{"compound": "TlGeTaO₅", "space_group": "No. 15", "method": "HSE06 hybrid DFT", "theoretical energy band gap [eV]": 2.72}
{"compound": "Ho₆RuO₁₂", "space_group": "No. 148", "method": "HSE06 hybrid DFT", "remark": "4f levels left out", "theoretical energy band gap [eV]": 1.00}
{"compound": "LuMgAuS₃", "space_group": "No. 160", "method": "HSEsol", "theoretical energy band gap [eV]": 3.25}
{"compound": "Sr2CeO4", "space_group": "Pbca", "method": "HSE06 hybrid DFT", "theoretical energy band gap [eV]": 4.23}
{"compound": "polar orthorhombic ZrO₂", "method": "HSE06 with spin-orbit coupling", "theoretical energy band gap [eV]": 5.49, "observed": "ZrO2 (phase not stated): band gap = 5.68 eV"}
{"compound": "CoSnNb₂O₈", "space_group": "No. 12", "method": "r²SCAN+U", "theoretical energy band gap [eV]": 2.21}
{"compound": "CuAu-ordered GaAlN2", "space_group": "P-4m2", "method": "DD-r²SCANH with spin-orbit coupling", "theoretical energy band gap [eV]": 4.89}
{"compound": "ZnGa2GeN4", "space_group": "Pmn21", "method": "DD-RSH-CAM with spin-orbit coupling", "theoretical energy band gap [eV]": 3.72, "observed": "ZnGa2GeN4 (alloy, P63mc): band gap = 3.02 eV"}
{"compound": "OsIrAlSi3", "space_group": "Aea2", "method": "r2SCAN meta-GGA", "theoretical energy band gap [eV]": 0.92}
{"compound": "Cs₂PbGe", "space_group": "No. 122", "method": "r²SCANh", "theoretical energy band gap [eV]": 1.31}
{"compound": "Rh₂Zn", "space_group": "No. 71", "method": "r2SCAN meta-GGA", "theoretical energy band gap [eV]": 0.00}
{"compound": "CoSbSe", "space_group": "No. 61", "method": "HSE06 hybrid DFT", "theoretical energy band gap [eV]": 1.10}
{"compound": "In₂Ga₄O₉", "space_group": "No. 165", "method": "an optimally tuned hybrid with spin-orbit coupling", "theoretical energy band gap [eV]": 4.30}
{"compound": "PbBi2ThSi3O12", "space_group": "P213", "method": "HSE06 hybrid DFT", "theoretical energy band gap [eV]": 5.62}
{"compound": "Pd3SnO8", "space_group": "P21/c", "method": "r2SCAN meta-GGA", "theoretical energy band gap [eV]": 0.59}
{"compound": "RbTe₂O₆", "space_group": "No. 227", "method": "HSE06 hybrid DFT", "theoretical energy band gap [eV]": 0.00}
{"compound": "K8Ba4Y4Se11SI3Br", "space_group": "P21/m", "method": "HSE06 hybrid DFT", "theoretical energy band gap [eV]": 2.74}
{"compound": "NaCuGe2Te3", "space_group": "P63mc", "method": "HSEsol", "theoretical energy band gap [eV]": 1.22}
{"compound": "ZnAl2GeSb4", "space_group": "Pmn21", "method": "HSE06 hybrid DFT", "theoretical energy band gap [eV]": 0.72}
{"compound": "YBiZrO₄Se", "space_group": "No. 160", "method": "HSE06 hybrid DFT", "theoretical energy band gap [eV]": 3.29}
{"compound": "Cs₂Tl₂PdSn₂Te₉", "space_group": "No. 127", "method": "r²SCAN+rVV10", "theoretical energy band gap [eV]": 0.90}
{"compound": "TiSnO₃", "space_group": "No. 160", "method": "r²SCANh", "theoretical energy band gap [eV]": 2.52, "observed": "TiSnO3 (R-3): band gap = 1.82 eV (powder, diffuse reflectance)"}
{"compound": "GaBr", "space_group": "No. 63", "method": "HSE06 hybrid DFT", "theoretical energy band gap [eV]": 1.71}
{"compound": "ordered WSe₀.₅S₁.₅", "space_group": "No. 194", "method": "r²SCAN+D4", "theoretical energy band gap [eV]": 1.13}